{"formula": "trigonal MgGeN2", "sg": "P3m1", "xc": "GGA-PBE", "ΔE_f [eV atom⁻¹]": -0.37}
{"formula": "tetragonal CrCs2Cl4", "sg": "I4/mmm", "case": "biaxially strained by -1% in the (001) plane", "xc": "GGA-PBEsol", "DOS at the Fermi level [states/eV per atom]": 0.128, "spin polarization near the Fermi level [%]": 100, "highest spin moment of any atom [Bohr magnetons]": 3.621, "ΔE vs. the undeformed cell [meV per atom]": 1.227, "mean in-plane stress σ_∥ (positive = tensile) [GPa]": -0.544}
{"formula": "orthorhombic TaTlO4", "sg": "Cmc2_1", "xc": "GGA-PBEsol", "effective mass of electrons [m_e]": 0.36}
{"formula": "half-Heusler TiCoSb", "sg": "F-43m", "case": "at 2 GPa", "xc": "LDA+U+SOC", "remark": "without LO-TO splitting", "highest-frequency Γ mode without LO–TO splitting [1/cm]": 272, "experimental value": "TiCoSb (half-Heusler, F-43m) at ambient pressure: highest zone-centre phonon = 264 cm⁻¹ (300 K, Raman spectroscopy)"}
{"formula": "LaMnSi2", "sg": "Cmcm", "case": "+2% biaxial strain in the (010) plane", "xc": "GGA-PBEsol", "density of states within about 0.2 eV of the Fermi energy [states/eV per atom]": 0.526, "spin polarization near the Fermi level [%]": -27.84, "highest spin moment of any atom [Bohr magnetons]": 1.724, "ΔE vs. the undeformed cell [meV per atom]": 10.04, "mean in-plane stress σ_∥ (positive = tensile) [GPa]": 4.239, "experimental value": "unstrained LaMnSi2 (Cmcm): ordered moment = 2.07 μB (for Mn, 2 K, neutron powder diffraction)"}
{"formula": "LiInSnSb2", "sg": "P-4m2", "xc": "GGA-PBEsol", "remark": "doubtful: it includes the strain energy of another functional's geometry", "ΔE_f [eV atom⁻¹]": 0.01}
{"formula": "monoclinic Al3GaSc2N6", "sg": "C2/m", "case": "57% unlike-species pairs, C2/m ordering", "xc": "GGA-PBE", "V/N [Å3/atom]": 9.8}
{"formula": "monoclinic Sc3InO6", "sg": "Cm", "xc": "GGA-PBE", "effective mass of electrons [m_e]": 0.61}
{"formula": "PtSnS2Se2", "case": "two-dimensional crystal, uniaxial ΔL/L_0 = +2% along the in-plane direction orthogonal to a shortest lattice vector", "xc": "DFT-LDA", "remark": "doubtful", "valence band maximum below the vacuum level [eV]": 5.62}
{"formula": "tetragonal SnRuPb2O6", "sg": "P4/mmm", "xc": "r²SCAN", "magnetic moment [μB/atom]": 0.20}
{"formula": "trigonal NiMn2S2Se", "sg": "P3m1", "case": "biaxially strained by +1% in the (11-20) plane", "xc": "GGA-PBEsol", "remark": "doubtful", "calculated band gap E_g [eV]": 0.00}
{"formula": "CuAu-ordered AlGaAs2", "sg": "P-4m2", "case": "biaxially strained by -1% in the (001) plane", "xc": "DFT-LDA", "effective mass of electrons [m_e]": 0.15}
{"formula": "monoclinic Ni2PdPtGe4", "sg": "Pm", "xc": "MACE-MPA-0 (machine-learned potential)", "shear modulus (VRH average) [GPa]": 48.32, "Young's modulus E in the Hill approximation [GPa]": 128.3}
{"formula": "rhombohedral Al2InYO6", "sg": "R32", "xc": "GGA-PBEsol", "D_calc [g/cm³]": 5.864, "mean NN distance [Å]": 1.945, "cell length a [Å]": 5.222, "c-axis length [Å]": 12.72, "⟨d_NN⟩ (In site, 3-fold coordination) [Å]": 2.107}
{"formula": "trigonal ZnHgS2", "sg": "P3m1", "case": "biaxially strained by -3% in the (0001) plane", "xc": "Stillinger-Weber (force field)", "ΔE vs. the undeformed cell [meV per atom]": 15.80, "mean in-plane stress σ_∥ (positive = tensile) [GPa]": -3.471}
{"formula": "hexagonal HgKSb", "sg": "P6_3/mmc", "case": "-4.5% [1-100] uniaxial strain", "xc": "PET-OMAD-S (machine-learned potential)", "V/N [Å3/atom]": 33.1}